Computed values

SevenNet-l3i5+D3(BJ) (machine-learned potential) run on Ga2NP (P-4m2, No. 115) finished: volume per atom = 15 Å³ per atom
Stillinger-Weber (force field) run on Cd4Hg2S3Se3 (Cm, No. 8) finished: elastic Debye temperature θD = 246.8 K
N12 run on W2Pt (I4/mcm, No. 140) finished: wavenumber of the lowest-lying optical phonon at the Brillouin zone centre (negative if imaginary) = 73.50 cm-1
DFT-PBEsol run on Sn3HfO8 (Immm) finished: volume per atom = 12 Å³ per atom
MS1 run on CaNi2Al (R-3m, No. 166) finished: density of electronic states g(E) within roughly 0.2 eV on either side of the Fermi level = 0.575 states/eV per atom, mean carrier speed at the Fermi energy = 4.745 10⁵ m/s
DFT (r2SCAN) run on CaMg2S3 (Immm) finished: volume per atom = 19 Å³ per atom
DFT (LDA) run on Pb2Bi2STe4 (R3m, No. 160) finished: calculated band gap = 0.4 eV
DD-RSH-CAM run on BaSr2CaSe4 (P2/m) finished: calculated minimum direct band gap = 3.599 eV
MACE-MPA-0 (machine-learned potential) run on Mg2HgZnTe4 (I-42m, No. 121) finished: formation energy per atom = -0.6 eV/atom
SevenNet-l3i5 (machine-learned potential) run on Ti2GaN (R3m, No. 160) finished: c44 = 53.88 GPa, Voigt-Reuss-Hill Poisson ratio ν_VRH = 0.319, speed of sound (longitudinal, polycrystalline) = 6.427 km s⁻¹, vt (polycrystal) = 3.312 km s⁻¹, elastic Debye temperature θD = 468.2 K
DFT-PBEsol run on CaCd2ZnTe4 (I-4, No. 82) (remark: without LO-TO splitting) finished: maximum zone-center phonon frequency (no LO-TO splitting) = 204 cm-1
hybrid DFT (HSE06) run on RbScZnBr6 (P312, No. 149) finished: calculated band gap = 4.3 eV
hybrid DFT (HSE06) run on Cu2Co2PtNi (P4/mmm, No. 123), +1% biaxial strain in the (001) plane (remark: doubtful; without LO-TO splitting) finished: maximum zone-center phonon frequency (no LO-TO splitting) = 235 cm-1
DFT (r2SCAN) run on W2IrRh (P4/mmm, No. 123) finished: density of electronic states g(E) within roughly 0.2 eV on either side of the Fermi level = 0.415 states/eV per atom, mean carrier speed at the Fermi energy = 7.626 10⁵ m/s, G_VRH = 183.7 GPa, aggregate Young's modulus Y (VRH) = 466.4 GPa, c11 = 692.3 GPa, c12 = 102.9 GPa
hybrid DFT (HSE06) run on SnSbAsO6 (P312, No. 149) finished: average electron effective mass = 0.34 m_e
hybrid DFT (HSE06) run on Nb5Ir (Cmmm, No. 65), on the lattice of V5Ir finished: density of electronic states g(E) within roughly 0.2 eV on either side of the Fermi level = 0.513 states/eV per atom
DFT (LDA) run on Al4BNAs4 (R3m, No. 160) finished: volume per atom = 18 Å³ per atom
TASK run on ordered Sn0.1Si0.3Ge0.6 (Cm, No. 8), +3.38% shear strain between [010] and [100] finished: calculated minimum direct band gap = 1.160 eV
r²SCANh run on MgZn2O3 (P3m1, No. 156) finished: calculated minimum direct band gap = 2.650 eV; vs experiment: MgZn2O3 (alloy, P63mc): band gap = 3.99 eV (film, optical transmission)
DD-RSH-CAM run on tetragonal strontium molybdate, +4.5% biaxial strain in the (100) plane finished: calculated minimum direct band gap = 7.102 eV
rVV10 run on Ni5SbTe2 (I4/mmm, No. 139), at 2 GPa finished: volume per atom = 17 Å³ per atom
PBEsol+D3(BJ) run on CuC4N2H4Cl2 (C2/m, No. 12), at 3 GPa finished: largest on-site spin moment = 0.521 μ_B
DFT-PBEsol run on IrRhPt4Al6 (I4/mmm, No. 139) finished: c33 = 194.4 GPa, c44 = 90.16 GPa, Voigt-Reuss-Hill Poisson ratio ν_VRH = 0.353, speed of sound (longitudinal, polycrystalline) = 4.713 km s⁻¹, vt (polycrystal) = 2.245 km s⁻¹, elastic Debye temperature θD = 311.4 K
HISS run on HfZrRuZn (I4/mmm, No. 139), on the lattice of HfNbRuZn finished: density of electronic states g(E) within roughly 0.2 eV on either side of the Fermi level = 0.178 states/eV per atom